Simulation summary

DFT-HSE06 gives GaAl2As3 [P3m1] a calculated width of the largest electronic gap close to EF of 2.039 eV and a calculated electronic gap between occupied and empty levels of 2.039 eV. HSEsol gives a neutral O vacancy (next to 2 Mg and 4 Zn) in Mg3Zn2O5 [C2/m] (30-atom cell) a calculated width of the largest electronic gap close to EF of 2.853 eV and a calculated electronic gap between occupied and empty levels of 2.853 eV. DFT-r2SCAN gives a neutral Sn monovacancy (V(Sn)) (next to 6 Te) in Sn2GeSeTe2 [P3m1] (24-atom cell) a calculated width of the largest electronic gap close to EF of 0.619 eV and a calculated electronic gap between occupied and empty levels of 0.000 eV. PBE0@PBE gives a N atom occupying an O lattice site (N(O)) (site 2 of 6) in Hf3ZrO8 [Amm2] (1 in 16) a calculated width of the largest electronic gap close to EF of 3.429 eV, a calculated electronic gap between occupied and empty levels of 2.267 eV, a total spin magnetic moment of the cell of 1 μB and a maximum atom-resolved spin moment of 0.225 μB. As measured, undoped SiO2 (amorphous, fused silica) has a band gap of 9.0 eV (298 K). PBE0@PBE gives a neutral O monovacancy (V(O)) (site 1 of 3) in SiO2 [I-4m2] (30-atom cell) a calculated width of the largest electronic gap close to EF of 7.087 eV and a calculated electronic gap between occupied and empty levels of 7.087 eV. In experiments on undoped MnCr2O4 (Fd-3m), the band gap is 2.5 eV (single crystal, 10 K, optical conductivity onset from reflectivity). revPBE predicts that S substituting for O (site 1 of 2) in MnCr2O4 [I41md] (1 in 16) has a calculated width of the largest electronic gap close to EF of 1.010 eV and a calculated electronic gap between occupied and empty levels of 1.010 eV. Experimentally, undoped LiCl (Fm-3m) has a band gap of 9.4 eV. HSE06@PBE predicts that a Br atom occupying a Cl lattice site (Br(Cl)) in LiCl [P3m1] (1 in 18) has a calculated width of the largest electronic gap close to EF of 6.920 eV and a calculated electronic gap between occupied and empty levels of 6.920 eV. Measurements on HfTiO4 (orthorhombic, Pbcn) find an optical gap of 3.42 eV (film, annealed, indirect allowed transition, XPS Hf:Ti 0.38:0.62, optical absorption). DFT-HSE06 predicts that a neutral Ti vacancy in HfTiO4 [P21212] (24-atom cell) has a calculated width of the largest electronic gap close to EF of 1.953 eV, a calculated electronic gap between occupied and empty levels of 0.472 eV, a total spin magnetic moment of the cell of 4 μB and a maximum atom-resolved spin moment of 0.705 μB.